## hexagonal MoSeTe (#186), nanosheet, 1 ML
PET-OMAD-S (machine-learned potential) results
remark: doubtful: it includes the strain energy of another functional's geometry
formation energy from the elements: -0.4 eV/atom

## orthorhombic MoWSi4(100) (#65), 4.5 Å thick layer
PBEsol results
electronic DOS in a window of about ±0.2 eV centered on the Fermi energy: 0.732 states/eV per atom

## trigonal Al3P2As (#156), neutral As-on-Al antisite defect (As_Al) (next to 1 As and 3 P), biaxial ε_∥ = -1.2% in (0001) ({111} in cubic indices), 24 atoms/cell
PBEsol results
average outward breathing displacement of the defect's nearest neighbours: 0.106 Å
largest displacement of a host atom: 0.124 Å

## KNaF2 (R-3m)
SevenNet-l3i5 (machine-learned potential) results
formation energy from the elements: -2.7 eV/atom

## rhombohedral CrFeO3 (#148)
PBEsol0 results
computed widest gap in the density of states around E_F: 3.426 eV
computed occupied-unoccupied gap: 3.426 eV
largest local magnetic moment (spin contribution): 3.926 μB
observed: CrFeO3 (alloy, R-3c): band gap = 1.67 eV (diffuse reflectance at room temperature)

## c-BAs
PBE results
computed band gap E_g: 1.3 eV
observed: band gap = 1.81 eV (cubic)

## Mo4Se3Te5 (Cm), neutral Te vacancy (site 3 of 5), 24-atom cell, from the pure elements
r2SCAN results
remark: doubtful: it includes the strain energy of another functional's geometry
E_form: 2.9 eV

## CuPt-ordered InGaSb2(11-20), 8.9 Å thick layer
PBEsol results
average nearest-neighbor distance: 2.687 Å
height difference between the highest and lowest nuclei in the film: 7.632 Å
min. internuclear distance: 2.634 Å

## orthorhombic Ta2O5 (#65), W atom occupying a Ta lattice site (W_Ta), W doping level: 25%
PBE results
remark: doubtful
net spin magnetic moment per cell: 0.280 μB
largest local magnetic moment (spin contribution): 0.081 μB

## Ag4BrCl3 (P-43m)
r2SCAN results
harmonic mean of the directional hole effective masses: 0.849 m₀
highest zone-center phonon frequency of the computed cell: 193.8 1/cm
AgBr–AgCl mixing energy (F-43m endmembers as reference): 0.770 meV atom⁻¹

## A15 Ti3Ir (Pm-3n), neutral Ti vacancy, 32-atom cell
r2SCAN results
average outward breathing displacement of the defect's nearest neighbours: -0.026 Å
largest displacement of a host atom: 0.418 Å

## monoclinic GeSiO4 (#4), neutral vacancy on the O sublattice (V_O) (site 1 of 4), 24-atom supercell
HSE06@PBE results
computed widest gap in the density of states around E_F: 5.770 eV
computed occupied-unoccupied gap: 5.770 eV

## monoclinic HfZrGe2O8 (#5), In atom occupying a Ge lattice site (In_Ge) (site 2 of 2), 1 in every 4 substituted
r2SCAN results
net spin magnetic moment per cell: 0.999 μB
largest local magnetic moment (spin contribution): 0.111 μB

## Nb3Sb (P42/mmc), Pb substituting for Sb, under -2.4% of biaxial strain in the (001) plane, 25% Pb
PBE results
remark: doubtful
electronic DOS in a window of about ±0.4 eV centered on the Fermi energy: 0.640 states/eV per atom

## tetragonal W3MoO12 (#99), N atom occupying an O lattice site (N_O) (site 5 of 6), N doping level: 8.33%
PBEsol results
remark: doubtful
largest local magnetic moment (spin contribution): 0.150 μB

## rhombohedral Cd2SSe(11-20) (#166), 7.8 Å thick layer
PBE results
valence band maximum below the vacuum level: 5.1 eV